NbNi₃ (Pmmn) / revPBE / lattice parameter a 4.278 Å / b 5.146 Å / unit-cell parameter c 4.579 Å [experimental value: a = 4.26, b = 5.116, c = 4.565 Å (diffraction, on the paper's own axes)]
CuMnO2 (C2/m) / B3LYP / lattice parameter a 5.816 Å / b 2.897 Å / unit-cell parameter c 5.923 Å / unit-cell angle β 104.47 deg [experimental value: a = 5.592, b = 2.883, c = 5.892 Å (on the paper's own axes)]
NbI₅ (P1̄) / SCAN / lattice parameter a 7.196 Å / b 7.775 Å / unit-cell parameter c 10.540 Å / angle between the b and c axes 109.05 deg / unit-cell angle β 91.20 deg / angle between the a and b axes 116.14 deg [experimental value: a = 7.591, b = 10.322, c = 6.977 Å (X-ray diffraction, on the paper's own axes)]
tetragonal KO₂ (I4/mmm) / optB88-vdW / lattice parameter a 3.857 Å / unit-cell parameter c 6.656 Å [experimental value: a = 5.7 Å (tI6)]
2H-MoSe₂ / r2SCAN+D4 / lattice parameter a 3.334 Å / unit-cell parameter c 13.119 Å [experimental value: a = 3.288, c = 12.92 Å (2H)]
InVO₄ (Cmcm) / PBEsol / lattice parameter a 5.736 Å / b 8.550 Å / unit-cell parameter c 6.642 Å [experimental value: a = 5.758, b = 8.53, c = 6.587 Å (powder X-ray diffraction, on the paper's own axes)]
LaIn3 (Pm-3m) / SCAN / lattice parameter a 4.753 Å [experimental value: a = 4.732 Å]
Re₂C (P6₃/mmc) / revPBE+D3 / lattice parameter a 2.830 Å / unit-cell parameter c 9.829 Å [experimental value: a = 2.842, c = 9.858 Å (powder XRD)]
CsDyZnTe3 (Cmcm) / rVV10 / lattice parameter a 4.450 Å / b 16.699 Å / unit-cell parameter c 11.761 Å [experimental value: a = 4.384, b = 16.709, c = 11.619 Å (153 K, diffraction, on the paper's own axes)]
γ-TiAl (P4/mmm) / HSE06+D3 / lattice parameter a 2.758 Å / unit-cell parameter c 4.039 Å [experimental value: TiAl (tetragonal P4/mmm): a = 2.831, c = 4.067 Å (phase in multiphase Ta-doped Ti-Al alloy, XRD Rietveld refinement)]
A-type Pr₂O₃ (P3̄m1) / HSEsol / lattice parameter a 3.859 Å / unit-cell parameter c 6.008 Å [experimental value: a = 3.859, c = 6.008 Å (trigonal)]
zinc-blende CdTe / PBE / lattice parameter a 6.617 Å [experimental value: a = 6.471 Å (zincblende)]
Cu₄O₃ (I4₁/amd) / r2SCAN (remark: in a magnetic state that probably isn't this functional's lowest, since another run in it finds one of lower formation energy) / lattice parameter a 5.835 Å / unit-cell parameter c 9.821 Å [experimental value: a = 5.84, c = 9.93 Å (paramelaconite, tetragonal)]
CoSb₃ (Im3̄) / revPBE / lattice parameter a 9.167 Å [experimental value: a = 9.039 Å]
1T-TiS₂ / HSE06+D3 / lattice parameter a 3.357 Å / unit-cell parameter c 5.500 Å [experimental value: a = 3.412 Å (CdI2 type)]
GaF₃ (R3̄c) / revPBE / lattice parameter a 5.230 Å / unit-cell parameter c 13.354 Å [experimental value: a = 5.012, c = 12.99 Å (293 K, diffraction)]
Cs5P5Se12 (P-4) / r2SCAN+D4 / lattice parameter a 14.006 Å / unit-cell parameter c 7.569 Å [experimental value: a = 13.968, c = 7.546 Å (292 K, diffraction)]
Mn₄Nb₂O₉ (P3̄c1) / PBE+D3 (remark: D3 may have made this false) / lattice parameter a 5.293 Å / unit-cell parameter c 14.319 Å [experimental value: a = 5.327, c = 14.308 Å (powder, 295 K, X-ray diffraction)]
NaCl-type SrSe / r2SCAN / lattice parameter a 6.276 Å [experimental value: a = 6.23 Å (cF8)]
scheelite-type PbWO4 (I41/a) / PBEsol / lattice parameter a 5.458 Å / unit-cell parameter c 11.936 Å [experimental value: a = 5.445, c = 12.05 Å (scheelite)]
wurtz-kesterite Li₂ZnSnSe₄ / PBE / lattice parameter a 6.796 Å / b 7.139 Å / unit-cell parameter c 10.830 Å / unit-cell angle β 128.82 deg [experimental value: a = 6.685, b = 7.03 Å (single crystal, 296 K, single-crystal X-ray diffraction, on the paper's own axes)]
KInS2 (C2/c) / PBE / lattice parameter a 11.193 Å / b 11.196 Å / unit-cell parameter c 15.246 Å / unit-cell angle β 100.78 deg
cubic SiP₂O₇ (Pa3̄) / RPBE / lattice parameter a 7.795 Å [experimental value: a = 7.48 Å (K6_1 type)]
Ti₅Ge₃ (P6₃/mcm) / PBE / lattice parameter a 7.585 Å / unit-cell parameter c 5.215 Å [experimental value: a = 7.552, c = 5.234 Å (Mn5Si3 type (D8_8), X-ray diffraction)]